Crystal	Space group	Case	Method	Remark	V/N [Å^3/atom]	expt.
Li2 O4 Pb1 Ti1	I-4m2	-	PBEsol	-	12.3	-
Ta4VCN4	Cm	+1.5% uniaxial strain along [001]	r2SCAN	-	10.6	-
Pb3 Si5	Amm2	-	PET-MAD-S 1.6 (machine-learned potential)	-	27.0	-
Al1 N2 Y1	P3m1	-	PET-OMAD-S (machine-learned potential)	-	14.1	-
Ca1 F1 H3 Hg1	Amm2	-	PBE+D3(BJ)	-	14.5	-
HfZnO3	R32	+2.25% uniaxial strain along [0001]	PBEsol	-	11.7	-
Ag1 Al2 Co1	P4/mmm	-	MACE-MPA-0 (machine-learned potential)	not the ground state	14.0	-
cubic barium zirconate	-	-	rigid-ion Morse (force field)	-	14.8	volume = 14.73 Å³/atom (diffraction)
Co6 Mo1 W1	P-6m2	uniaxial strain ∥ [11-20]: +2%	MACE-MPA-0 (machine-learned potential)	-	11.7	-
Ni3O4 spinel	-	-	PBEsol	-	9.2	-
fcc platinum	-	-	LDA	-	14.7	volume = 15.09 Å³/atom (diffraction)
GeSi2N4	Pm	at 5 GPa	GFN1-xTB (tight binding)	-	11.5	-
CdO	F-43m	+1.5% biaxial strain in the (001) plane	PET-OMat-S (machine-learned potential)	-	17.2	unstrained CdO (Fm-3m): volume = 12.94 Å³/atom (diffraction)
IrNi7Si8	Cm	at 4 GPa	GFN1-xTB (tight binding)	doubtful: it relaxed to a cell whose proportions differ from the given one's by over 8%	13.5	-
CdZnS2	P3m1	-	PBEsol	-	21.9	-
TaSiC2	P63mc	at 5 GPa	PBEsol	-	11.9	-
zinc-blende gallium antimonide	F-43m	uniaxial strain ∥ [001]: -0.8%	PET-OMAD-S+D3(BJ) (machine-learned potential)	-	27.4	-
In2 N5 Sc3	I4/mmm	uniaxial strain ∥ [001]: +1.5%	PBE	-	12.3	-
Sb8 Te9	R-3m	uniaxial strain ∥ [11-20]: +2%	revPBE+D3(BJ)	-	30.9	unstrained Sb8 Te9 (R-3m): volume = 31.85 Å³/atom (293 K, diffraction)
antimony	Cmce	-	PBE+D3(BJ)	-	29.7	Sb (R-3m): volume = 29.96 Å³/atom (4 K, diffraction)
silver	Fm-3m	-	LDA	-	16.0	volume = 16.87 Å³/atom (diffraction)
Cd3 Hg1 Te4	Cm	-	PBEsol	-	34.0	-
ScV2N2I	P-6m2	-	optB88-vdW	-	14.4	-
Ba2 O9 Sn3 Sr1	P-3m1	-	rigid-ion Morse (force field)	-	13.9	-